Calculated properties

With DFT-PBEsol, we obtain for Co₂HfSi₂ [I4/mmm, No. 139] (+1.6% equibiaxial strain in (001)) a lattice constant a of 3.758 Å, a lattice constant c of 9.427 Å, a density of 8.796 g/cm³, a mean distance to the nearest neighbour of 2.364 Å, a shortest distance from Hf to its first shell of neighbours of 2.897 Å and a longest distance from Hf to its first shell of neighbours of 3.014 Å.
With DFT-PBE, we obtain for NNbO [I4₁md, No. 109] (uniaxial strain ∥ [110]: -1%) a lattice constant a of 3.926 Å, a lattice constant c of 10.41 Å, a density of 5.086 g/cm³, a mean distance to the nearest neighbour of 1.940 Å, a shortest distance from Nb to its first shell of neighbours of 1.926 Å and a longest distance from Nb to its first shell of neighbours of 2.077 Å.
With DFT-PBE, we obtain for GeN₄Si₂ [Pm, No. 6] (+1.5% equibiaxial strain in (100)) a lattice constant a of 7.754 Å, a lattice constant b of 3.032 Å, a lattice constant c of 7.937 Å, a density of 3.812 g/cm³, a mean distance to the nearest neighbour of 1.767 Å and a shortest distance from Ge to its first shell of neighbours of 1.830 Å.
Calculations on cesium hexafluorotitanate(IV) (Cs₂TiF₆) [P3̄m1, No. 164] (uniaxial strain ∥ [11̄00]: -2.4%) with DFT-r2SCAN yield a lattice constant a of 6.108 Å, a lattice constant c of 4.997 Å, a density of 4.326 g/cm³, a mean distance to the nearest neighbour of 2.151 Å, a shortest distance from F to its first shell of neighbours of 1.881 Å and a longest distance from F to its first shell of neighbours of 1.884 Å. Experiment gives unstrained Cs2TiF6 (P-3m1) a = 6.213, c = 5.004 Å (295 K, diffraction) and a density of 4.1 g/cm³.
With DFT-PBEsol, we obtain for NbO₁₀Sb₂Ta [Pm, No. 6] (-1.5% equibiaxial strain in (100)) a lattice constant a of 3.901 Å, a lattice constant b of 3.770 Å, a lattice constant c of 12.84 Å, a density of 5.969 g/cm³, a mean distance to the nearest neighbour of 1.905 Å and a shortest distance from O to its first shell of neighbours of 1.843 Å.
With DFT-r2SCAN, we obtain for Nb₂Ru₂TaW [P4mm, No. 99] a lattice constant a of 3.190 Å, a lattice constant c of 9.524 Å, a density of 12.89 g/cm³, a mean distance to the nearest neighbour of 2.741 Å, a shortest distance from Ru to its first shell of neighbours of 2.722 Å and a longest distance from Ru to its first shell of neighbours of 3.225 Å.
With DFT-PBEsol, we obtain for Ge₂SbV [R3m, No. 160] a lattice constant a of 3.631 Å, a lattice constant c of 20.12 Å, a density of 6.897 g/cm³ and a mean distance to the nearest neighbour of 2.571 Å.
Calculations on SnSiO4 [C2221] (-2% biaxial strain in the (001) plane) with DFT-PBEsol yield a lattice constant a of 7.047 Å, a lattice constant b of 7.069 Å, a lattice constant c of 7.519 Å, a density of 3.738 g/cm³, a mean distance to the nearest neighbour of 1.695 Å and a shortest distance from O to its first shell of neighbours of 1.645 Å.
With DFT-PBE, we obtain for ordered Ge₀.₇₅Si₀.₂₅O₂ [C2, No. 5] (+1.6% equibiaxial strain in (010)) a lattice constant a of 7.320 Å, a lattice constant b of 7.141 Å, a lattice constant c of 7.318 Å, a density of 3.247 g/cm³, a mean distance to the nearest neighbour of 1.709 Å and a shortest distance from Si to its first shell of neighbours of 1.635 Å.
With r²SCAN+D3(BJ), we obtain for zirconium(III) chloride (ZrCl₃) [P6₃/mcm, No. 193] (-0.8% equibiaxial strain in (0001)) a lattice constant a of 6.293 Å, a lattice constant c of 6.009 Å, a density of 3.184 g/cm³, a mean distance to the nearest neighbour of 2.542 Å, a shortest distance from Zr to its first shell of neighbours of 2.542 Å and a longest distance from Zr to its first shell of neighbours of 2.542 Å. Experimentally, unstrained ZrCl3 (hexagonal) has a density of 3 g/cm³. Experimentally, unstrained ZrCl3 (β-TiCl3 type, P63/mcm) has a = 6.36 Å (X-ray diffraction).
With DFT-PBE, we obtain for GeRuSe4 [Cmmm] (at 2 GPa) a lattice constant a of 8.198 Å, a lattice constant b of 8.183 Å, a lattice constant c of 3.926 Å, a density of 6.173 g/cm³, a mean distance to the nearest neighbour of 2.488 Å and a shortest distance from Ru to its first shell of neighbours of 2.472 Å.
Calculations on CoCuNi₂ [R3m, No. 160] (uniaxial strain ∥ [112̄0]: +2.4%) with DFT-PBE yield a lattice constant a of 2.494 Å, a lattice constant c of 24.63 Å, a density of 8.863 g/cm³, a mean distance to the nearest neighbour of 2.475 Å, a shortest distance from Ni to its first shell of neighbours of 2.456 Å and a longest distance from Ni to its first shell of neighbours of 2.557 Å.
With DFT-PBEsol, we obtain for CrO₆S [I4/mmm, No. 139] (at a pressure of 7.5 GPa) (remark: doubtful) a lattice constant a of 4.788 Å, a lattice constant c of 13.58 Å, a density of 3.842 g/cm³, a mean distance to the nearest neighbour of 1.620 Å and a mean distance from the Cr site to its 6 nearest neighbours of 1.785 Å.
Calculations on gallium monoarsenide (GaAs) (uniaxial strain ∥ [111]: -4.5%) with DFT-PBE yield a lattice constant a of 5.699 Å, a density of 5.201 g/cm³, a mean distance to the nearest neighbour of 2.431 Å, a shortest distance from As to its first shell of neighbours of 2.431 Å, a longest distance from As to its first shell of neighbours of 2.481 Å and a mean transverse strain of 0.943 %. In the lab, unstrained GaAs (cubic, F-43m) shows a density of 5307 kg/m³ (single crystal). In the lab, unstrained GaAs (zincblende, F-43m) shows a = 5.653 Å (300 K).
Calculations on GeNi₃PtSi₃ [Pm, No. 6] with DFT-PBEsol yield a lattice constant a of 5.268 Å, a lattice constant b of 3.433 Å, a lattice constant c of 5.731 Å, a density of 8.460 g/cm³, a mean distance to the nearest neighbour of 2.318 Å and a β of the conventional cell of 90.36 °.
Calculations on GaIn₂O₆Sc [R3, No. 146] with DFT-PBE yield a lattice constant a of 5.391 Å, a lattice constant c of 14.37 Å, a density of 6.062 g/cm³, a mean distance to the nearest neighbour of 2.048 Å, a shortest distance from O to its first shell of neighbours of 1.985 Å and a longest distance from O to its first shell of neighbours of 2.299 Å.
Calculations on LiNbO3 [P4mm] with DFT-PBEsol yield a lattice constant a of 3.899 Å, a lattice constant c of 4.088 Å, a density of 3.950 g/cm³ and a mean distance to the nearest neighbour of 1.924 Å. As measured, LiNbO3 (trigonal, R3c) has a density of 4.64 g/cm³ (X-ray density).
Calculations on 3R beta-CCuNS [R3m, No. 160] with DFT-PBEsol yield a lattice constant a of 3.761 Å, a lattice constant c of 16.30 Å, a density of 3.033 g/cm³ and a mean distance to the nearest neighbour of 1.468 Å. In experiments on it, a = 3.857, c = 16.449 Å (3-layer polytype, powder X-ray diffraction). In experiments on CCuNS (phase not stated), the density is 2843 kg/m³, or 2.843 g/cm³ (298 K).
Calculations on GaInSe₃ [P6₃/mmc, No. 194] with DFT-r2SCAN yield a lattice constant a of 4.187 Å, a lattice constant c of 16.40 Å, a density of 5.622 g/cm³ and a mean distance to the nearest neighbour of 2.596 Å.
With DFT-PBE, we obtain for CsRbFe4As4 [Cmmm] a lattice constant a of 5.310 Å, a lattice constant b of 15.27 Å, a lattice constant c of 5.310 Å, a density of 5.720 g/cm³ and a mean distance to the nearest neighbour of 2.592 Å.
Calculations on HgZnSTe [R3m] with DFT-PBE yield a lattice constant a of 4.290 Å, a lattice constant c of 42.46 Å, a density of 6.265 g/cm³ and a mean distance to the nearest neighbour of 2.534 Å.
With DFT-PBEsol, we obtain for Pb₃S₄Zn [R3̄m, No. 166] (at a pressure of 6 GPa) a lattice constant a of 3.885 Å, a lattice constant c of 39.04 Å, a density of 7.957 g/cm³, a mean distance to the nearest neighbour of 2.735 Å, a shortest distance from Pb to its first shell of neighbours of 2.841 Å and a longest distance from Pb to its first shell of neighbours of 2.867 Å.
With DFT-PBE, we obtain for Ba₂O₉SrTi₃ [P3m1, No. 156] (uniaxial strain ∥ [11̄00]: +2%) a lattice constant a of 5.764 Å, a lattice constant c of 7.013 Å, a density of 5.439 g/cm³, a mean distance to the nearest neighbour of 2.052 Å, a shortest distance from Ti to its first shell of neighbours of 1.828 Å and a longest distance from Ti to its first shell of neighbours of 1.934 Å.
Calculations on Cu₂O₂₄P₆TeTi₃ [R3, No. 146] (+3% equibiaxial strain in (0001)) with DFT-r2SCAN yield a lattice constant a of 8.923 Å, a lattice constant c of 20.48 Å, a density of 3.415 g/cm³, a mean distance to the nearest neighbour of 1.627 Å, a shortest distance from Cu to its first shell of neighbours of 2.224 Å and a longest distance from Cu to its first shell of neighbours of 2.393 Å.